Simulation summary

* Zn₄Sn₂SiGeN₈ [P1]: r²SCAN density ρ 6.099 g/cc, mean distance to the closest neighbouring atom 1.894 Å, lattice parameter a 5.297 Å, length of lattice vector b 5.604 Å, c 6.529 Å, average nearest-neighbor distance around Ge (CN = 4) 1.862 Å
* YAlN₂ [R3̄m], (112̄0) surface plane, 8.0-Å-thick slab: GGA-PBEsol E_vac − E_CBM 2.36 eV
* niobium nitride [Fm3̄m]: LDA N(E) within ~0.4 eV of EF 0.544 states/eV per atom
* InGa₂SbAs₂ [P3m1], neutral point defect Va_Sb, periodic cell with 24 atoms: LDA N(E) within ~0.4 eV of EF 0.122 states/eV per atom
* MoRu₂Al [Fm3̄m], point defect In_Al, 1/8 substitution: GGA-PBE substitutional energy 1.92 eV
* ordered In₀.₂₅Ga₀.₇₅Te [P3m1], point defect Si_Ga (site 1 of 6), dopant: Si, 5.56%: r²SCAN+D3(BJ) lattice parameter a 4.130 Å, c 34.20 Å, average nearest-neighbor distance at the 4-coordinate dopant site 2.569 Å, per-atom volume change ΔV/V0 -0.339 %
* GaIn₂P₂As [P3m1], point defect Pb_Ga, 1/4 substitution: r²SCAN (remark: doubtful: it includes the strain energy of another functional's geometry) substitutional energy 1.70 eV
* ε-FeSi-type nickel monosilicide, (0 0 1) surface plane, 9.0-Å-thick slab: LDA surface energy γ 1.31 J/m2
* TiAl₄ [Immm], (0 0 1) surface plane, 14.0-Å-thick slab: LDA computed bandgap 0.00 eV
* GaAl4As5 [Imm2], (100) surface, 4.0 Å film: HSE06@PBE E_vac − E_CBM 3.44 eV
* Bi4S3Te3 [Cm]: HSEsol computed bandgap 0.74 eV; vs experiment: Bi2Te1.5S1.5 (alloy, R-3m): band gap 0.2 eV (ARPES at 10-80 K)
* Pb₂CdS₂Se [P3m1], neutral point defect Se_S (next to 3 Cd and 3 Pb), 24-atom cell, chemical potentials of the pure elements: GGA-PBE ΔEf 0.01 eV
* NbC [F-43m], (110) surface, 13.7 Å film: GGA-PBE N(E) within ~0.2 eV of EF 0.465 states/eV per atom
* Pb₃Cd₂SeTe₄ [R3̄m], (112̄0) surface plane, 4.4-Å-thick slab: GGA-PBEsol valence band maximum below the vacuum level 4.98 eV
* ordered Ba₀.₇₅Sr₀.₂₅F₂ [Pm3̄m]: LDA mean atomic volume 17.7 Å3/atom
* rhombohedral Bi2Te3 [R-3m], sheet, 2 layers: CHGNet 0.3.0+D3(BJ) (machine-learned potential) cleavage energy 0.36 J/m2
* ZrTa₂Ga₉ [C2/m], (1 0 0) surface plane, 6.9-Å-thick slab: LDA (remark: doubtful: it includes the strain energy of another functional's geometry) surface energy γ 1.66 J/m2
* CoFe [Cmme]: WC N(E) within ~0.2 eV of EF 1.048 states/eV per atom, ⟨vF⟩ 2.813 10⁵ m/s, spin polarization near the Fermi level -63.88 %, largest atomic spin magnetic moment 2.503 μ_B; vs experiment: CoFe (Pm-3m): ordered moment 2.9 μB (for Fe)
* HfCoSi, (110)-oriented film, thickness ≈ 8 Å, indices referred to the ordered cell, Pt substituted for the outermost Co: HSE06 (remark: doubtful: this k-mesh is coarse for a metal) vacuum work function 4.24 eV
* pyrite-type osmium diselenide, neutral point defect Va_Os, supercell size: 24 atoms, chemical potential limit: Os-rich: GGA-PBEsol ΔEf 1.77 eV
* Ta5Nb3C2N2 [Pm]: r²SCAN density ρ 12.48 g/cc, mean distance to the closest neighbouring atom 2.173 Å, lattice parameter a 4.908 Å, length of lattice vector b 3.107 Å, c 10.78 Å, angle β between the conventional lattice vectors a and c 90.11 °
* ordered Sn₀.₇₅Ge₀.₂₅O₂ [P2/m], neutral point defect Ge_Sn (site 1 of 2), 24-atom cell, chemical potentials of the pure elements: SevenNet-0 (machine-learned potential) ΔEf 0.41 eV
* PbSnO₂ [P4mm], 2D slab, 3 ML: LDA (remark: doubtful) E_vac − E_CBM 5.34 eV
* Ag2TaNbO6 [R3]: WC electron band mass 0.55 mₑ
* Sr₃TaNb₂O₉ [P3̄m1]: r²SCAN+rVV10 N(E) within ~0.4 eV of EF 0.228 states/eV per atom, SrTaO₃–SrNbO₃ mixing energy (Pm3̄m endmembers as reference) -8.388 meV/atom
* Fe₂PtNi [Pmmm], (1 1 0) surface plane, 4.2-Å-thick slab: GGA-PBEsol (remark: doubtful) slab thickness between the outermost nuclei 2.127 Å, min. internuclear distance 2.403 Å
* ScInSi₂O₇ [C2], neutral point defect Siᵢ, 33-atom cell, chemical potentials of the pure elements: MACE-MPA-0 (machine-learned potential) ΔEf 3.30 eV
* TiIn [P6̄m2], (112̄0) surface plane, 4.6-Å-thick slab: PET-OMat-S (machine-learned potential) surface energy γ 0.94 J/m2
* GaAl₅As₆ [Pmm2], point defect Sn_As (site 2 of 4), 1/12 substitution: GGA-PBEsol lattice parameter a 4.014 Å, length of lattice vector b 12.10 Å, c 5.799 Å, average nearest-neighbor distance at the 4-coordinate dopant site 2.607 Å, per-atom volume change ΔV/V0 2.167 %
* ZrMoS₄ [Pmma], point defect Br_S (next to 2 Mo and 1 Zr), dopant: Br, 12.5%: LDA N(E) within ~0.4 eV of EF 0.481 states/eV per atom
* BiSbSe₃ [C2/m], 2D slab, 1 monolayer: HSE06 computed bandgap 1.43 eV
* TaW₂N₃ [P6̄m2], neutral point defect Va_N (next to 3 Ta and 3 W), periodic cell with 24 atoms: r²SCAN N(E) within ~0.4 eV of EF 0.370 states/eV per atom